SrHgGeSe4 (Ama2): calculated and measured properties

### Density
| source | value | notes |
|---|---|---|
| r²SCAN+rVV10 | 5.78 g/cm³ | calculated |
| r²SCAN | 5.624 g/cm³ | calculated |
| lab | 5.814 g/cm³ | orthorhombic, 153 K, calculated from the unit cell |

### Band gap
| source | value | notes |
|---|---|---|
| r²SCAN | 1.53 eV | calculated |
| G0W0 with spin-orbit coupling | 2.30 eV | calculated |
| GLLB-SC | 2.27 eV | calculated |
| r²SCAN0 | 2.99 eV | calculated |
| LDA | 1.13 eV | calculated |
| HLE16 | 1.87 eV | calculated |
| GGA-PBEsol | 1.10 eV | calculated |
| HLE17 | 1.72 eV | calculated |
| DD-RSH-CAM | 2.38 eV | calculated |
| r²SCAN+D3(BJ) | 1.48 eV | calculated |
| r²SCAN+rVV10 | 1.43 eV | calculated |
| HSE06 | 2.06 eV | calculated |
| lab | 2.42 eV | powder |

### Volume
| source | value | notes |
|---|---|---|
| GGA-PBEsol | 27.34 Å³/atom | calculated |
| r²SCAN | 28.54 Å³/atom | calculated |
| r²SCAN+D3(BJ) | 27.84 Å³/atom | calculated |
| PET-OMAD-S+D3(BJ) (machine-learned potential) | 25.76 Å³/atom | calculated |
| PET-OMat-S (machine-learned potential) | 29.39 Å³/atom | calculated |
| r²SCAN+rVV10 | 27.77 Å³/atom | calculated |
| lab | 27.61 Å³/atom | 293 K, diffraction |